DFT results

CsRbAgCl₇ [I4̄m2]; DFT (LDA); mean electron effective mass 0.43 electron masses
LaAuGa₆ [P4/mmm], (100)-plane biaxial strain: +1%; DFT-PBEsol; density of states within about 0.2 eV of the Fermi level 0.271 states/eV per atom; energy relative to the unstrained cell 1.215 meV/atom; mean in-plane stress, positive in tension 0.971 GPa
Ta₂NbV₃Mn₆ [Cmmm]; DFT-PBEsol; density of states within about 0.4 eV of the Fermi level 0.500 states/eV per atom
CaAl₂PtPb [Fmm2]; HISS; density of states within about 0.4 eV of the Fermi level 0.262 states/eV per atom
Cs3K3Br2ClI3 [Cm]; EV93 (remark: doubtful); hole mass (harmonic mean over directions) 1.921 m_e
Hg₂OS [Cm]; HISS; calculated band gap 0.2 eV
NbPdCu₄ [F4̄3m]; PET-OMat-S (machine-learned potential) (remark: without LO-TO splitting); highest zone-center phonon frequency 366 cm⁻¹
Cs₃RbTe₂ [P4̄m2], (001)-plane biaxial strain: -1.5%; vdW-DF3-opt1; energy relative to the unstrained cell 1.449 meV/atom; mean in-plane stress, positive in tension -0.283 GPa
Ca2N2S [C2/c], +1.6% uniaxial strain along [010]; DFT (r2SCAN); density of states within about 0.2 eV of the Fermi level 0.494 states/eV per atom; energy relative to the unstrained cell 0.961 meV/atom; uniaxial stress, positive in tension 1.027 GPa
SrRuCuSi2 [I-4m2]; DFT (r2SCAN); density 5.783 g/cm³; mean distance to the nearest neighbour 2.555 Å; lattice constant a 4.091 Å; lattice constant c 10.58 Å; mean distance from the Cu site to its 4 nearest neighbours 2.389 Å
AlBN₂ [Pc], under uniaxial strain of +1.5% in the [001] direction, other dimensions fixed; r2SCAN+rVV10; energy relative to the unstrained cell 3.725 meV/atom; uniaxial stress, positive in tension 9.320 GPa
A15-type V₃Ge; GAM; volume 13 Å³ per atom [measured: volume = 13.65 Å³/atom (diffraction)]
Mn₃CuN (manganese copper nitride) [P4̄m2]; AM05; density of states within about 0.4 eV of the Fermi level 0.860 states/eV per atom; largest spin moment on one atom 2.431 μB [measured: Mn3CuN (tetragonal, P4/mmm): ordered moment = 1.12 μB (for Mn, Mn III site, approximate)]
Ag3In [Pmm2]; DFT (LDA) (remark: doubtful: the k-mesh, or the interpolation on it, may be too coarse); density of states within about 0.2 eV of the Fermi level 0.284 states/eV per atom
Au3Al [P-6m2]; DFT (LDA); density of states within about 0.2 eV of the Fermi level 0.208 states/eV per atom; mean Fermi velocity 8.741 10⁵ m/s
Ba2RuAlO6 [Fm-3m], +4.5% shear strain between [110] and [001]; DFT (r2SCAN) (remark: not the ground state; without LO-TO splitting); highest zone-center phonon frequency 723 cm⁻¹
TaRhAu₂ [P4/mmm], constrained to the TaRhNi₂ lattice; hybrid DFT (HSE06); density of states within about 0.2 eV of the Fermi level 0.744 states/eV per atom; mean Fermi velocity 3.573 10⁵ m/s
L12 Fe₃Pt [Pm3̄m], (111)-plane biaxial strain: +1.5%; MACE-MPA-0 (machine-learned potential); lowest optical phonon at the zone centre (negative if imaginary) 121.3 cm⁻¹
TiCoAgCu [F-43m]; DFT (r2SCAN); net magnetic moment 0.3 μB per atom
PtS (platinum(II) sulfide) [P4₂/m], -3% uniaxial strain parallel to [110]; GFN1-xTB (tight binding); energy relative to the unstrained cell 2.659 meV/atom; uniaxial stress, positive in tension -1.585 GPa
Li₂SiF₆ (lithium hexafluorosilicate) [P3̄1m]; DFT-PBEsol; lowest optical phonon at the zone centre (negative if imaginary) 153.0 cm⁻¹; mean electronic relative permittivity 2.072; long-wavelength refractive index (mean over directions) 1.440; birefringence (extraordinary less ordinary index) 0.001
TlRbBi₂S₄ [C2]; optB86b-vdW; hole mass (harmonic mean over directions) 0.622 m_e
HgZn₃Te₄ [Cm]; DFT (r2SCAN); formation energy -0.5 eV per atom
Mg₂Cu₃P [R3̄m], constrained to the Mg₂Cu₃As lattice; r2SCAN+D3(BJ)-ATM; density of states within about 0.2 eV of the Fermi level 0.254 states/eV per atom